Task: estimate the DFT (r2SCAN) result for the Ca-La-Pt compound CaLa₃Pt₂ (space group Pmc2₁, No. 26).
Answer: volume 29 Å^3/atom

Q: What does r2SCAN+DMFT at 600 K with a fixed double counting, paramagnetic give for TiGaAl (space group I41/amd)?
A: The Eg (DMFT, paramagnetic) is 0.0 eV, the DFT+DMFT mass enhancement factor is 1.14 and the equal-time local moment from DMFT is 1.612 μB.

Q: What does r2SCAN+U give for CrF₃ (chromium fluoride) (space group Imma, No. 74)?
A: The calculated smallest valence-to-conduction band separation at the same k-point is 3.38 eV.

Q: What does DFT (r2SCAN) give for W3P (space group I-42m)?
A: The volume is 15 Å^3/atom.

Q: What does r2SCAN+rVV10 give for henmilite (B₂Ca₂CuH₁₂O₁₂)?
A: The volume is 8 Å^3/atom.

Experimentally, RbNbO3 (P-1) has a volume of 17.24 Å³/atom (diffraction).
Task: estimate the DFT (r2SCAN) result for RbNbO3 (space group R3m) (no spin).
Answer: volume 14 Å^3/atom

As measured, BaIn2Sb4 (Pnma) has a band gap of 0.1 eV (approximate).
Task: estimate the G₀W₀@HSE06 result for BaIn₂Sb₄ (barium indium antimonide) (space group Pnma, No. 62).
Answer: minimum direct energy gap Eg from HSE06-based G₀W₀ 0.70 eV and Eg^dir − Eg (HSE06+G0W0) 0.09 eV

Q: What does DFT (r2SCAN) give for SrReO4 (space group Pbcn)?
A: The heat of formation is -2.4 eV/atom.

Task: estimate the DFT (r2SCAN) result for Ca₃Ni₂H₉ (calcium nickel hydride) (space group P-3m1, No. 164) (remark: the crystal is unstable).
Answer: H₂ release energy 0.49 eV per molecule

Task: estimate the DFT (r2SCAN) result for Ni₂GaO₄ (nickel gallium oxide) (space group Fd-3m, No. 227).
Answer: volume 10 Å^3/atom

Q: What does r2SCAN+rVV10 give for ordered Mg₀.₅Hg₀.₅Te (space group P-4m2, No. 115)?
A: The volume is 34 Å^3/atom.

Task: estimate the r2SCAN+rVV10 result for GeInTe₃ (space group P-31m, No. 162).
Answer: heat of formation -0.3 eV/atom

Task: estimate the DFT (r2SCAN) result for YRhGe (yttrium rhodium germanide) (space group Pnma, No. 62).
Answer: bulk elastic modulus 127 GPa

Q: What does DFT (r2SCAN) give for the (111) surface of TaMn2Pt9 (space group P4/mmm)?
A: The work function Φ is 4.8 eV.

Task: estimate the DFT (r2SCAN) result for Hf₄GaN₂ (hafnium gallium nitride) (space group P6₃/mmc, No. 194).
Answer: mass density 12.46 g/cm3, formation energy with respect to competing phases 70 meV per atom, crystal binding energy relative to isolated atoms 6.69 eV/atom and density of states at the Fermi energy 0.47 per eV per atom

Task: estimate the DFT (r2SCAN) result for the Fe-Al compound Fe₈Al (space group R-3, No. 148).
Answer: mass density 7.36 g/cm3, formation energy with respect to competing phases 1 meV per atom, crystal binding energy relative to isolated atoms 4.64 eV/atom and density of states at the Fermi energy 0.50 per eV per atom

Task: estimate the DFT (r2SCAN) result for Co₅Ga₄Ge (cobalt gallium germanide) (space group P4/mmm, No. 123) (remark: the magnetic order is undecided).
Answer: largest atomic magnetic moment 0.93 μB, spontaneous magnetization 0.11 T, abs(P(EF)) 10 % and energy change from FM to the most stable non-FM ordering -12 meV per magnetic atom

Task: estimate the DFT (r2SCAN) result for the (31-3) surface of Fe13Ge2 (space group C2/m).
Answer: surface energy γ 2.2 J/m²

Q: What does r2SCAN+DMFT at 600 K, paramagnetic give for La₂TiN₃ (lanthanum titanium nitride) (space group C2/c, No. 15)?
A: The DFT+DMFT mass enhancement factor is 1.02, the DMFT Sommerfeld coefficient Cel/T per formula unit is 4.2 mJ/(mol K²), the equal-time local moment from DMFT is 1.344 μB, the DMFT persistent local moment is 0.03 μB and the Eg (DMFT, paramagnetic) is 0.0 eV.

Task: estimate the DFT-PBEsol result for Zr5Sn3 (space group P63/mcm).
Answer: magnetization M 0.0 Bohr magnetons per atom

Q: What does DFT (r2SCAN) give for the Sc-Ni-In compound Sc₆Ni₂In (space group Immm, No. 71) (temperature: 600, phases: crystal)?
A: The crystal volume V at T = 600 K from ab initio MD is 20.93 Å^3/atom.

Q: What does PBEsol+DMFT at 600 K, paramagnetic give for Fe3O2(O2)3 (space group R-3m)?
A: The largest equal-time local moment along one axis in DMFT is 4.54 μB, the largest persistent on-site moment along one axis in the paramagnetic DMFT solution is 4.48 μB and the DMFT band gap in the paramagnetic phase is 0.0 eV.

Q: What does DFT (r2SCAN) give for BaAg2In5 (space group Immm)?
A: The volume is 26 Å^3/atom.

Task: estimate the r2SCAN+U result for ScMoO₂ (scandium molybdenum oxide) (space group C2/c, No. 15).
Answer: volume 14 Å^3/atom

Q: What does DFT (r2SCAN) give for TiPdGe (space group Pnma)?
A: The magnetization M is 0.0 Bohr magnetons per atom.

Q: What does DFT (r2SCAN) give for the (111) surface plane of Na-Li-Bi compound NaLi₂Bi (space group Fm-3m, No. 225) (remark: may be polar)?
A: The surface energy γ is 0.6 J/m².

Task: estimate the DFT (r2SCAN) result for the (101) surface plane of γ-N₅P₃ (remark: may be polar).
Answer: surface energy γ 1.7 J/m²

Task: estimate the hybrid DFT (HSE06) result for Li₂S₃Sb (space group P-1, No. 2).
Answer: calculated smallest valence-to-conduction band separation at the same k-point 2.65 eV and calculated band gap with SOC 2.58 eV

Task: estimate the DFT (r2SCAN) result for CaGe (space group Cmcm).
Answer: mass density 3.80 g/cm3, formation energy with respect to competing phases -48 meV per atom, crystal binding energy relative to isolated atoms 3.74 eV/atom and density of states at the Fermi energy 0.34 per eV per atom

Task: estimate the DFT (r2SCAN) result for the (10-14) surface plane of ordered Hf₀.₅Ti₀.₅C (space group R-3m, No. 166).
Answer: surface energy γ 1.8 J/m²

Task: estimate the diffusion Monte Carlo on cohesion (with LDA's fixed nodes) result for Na₂P₂S₆ (space group P2₁/m, No. 11).
Answer: DMC cohesive energy 3.32 eV/atom

Task: estimate the r2SCAN+U result for β-FeMoO₄.
Answer: largest atomic magnetic moment 3.46 μB, spontaneous magnetization 0.00 T and energy change from FM to the most stable non-FM ordering -1 meV per magnetic atom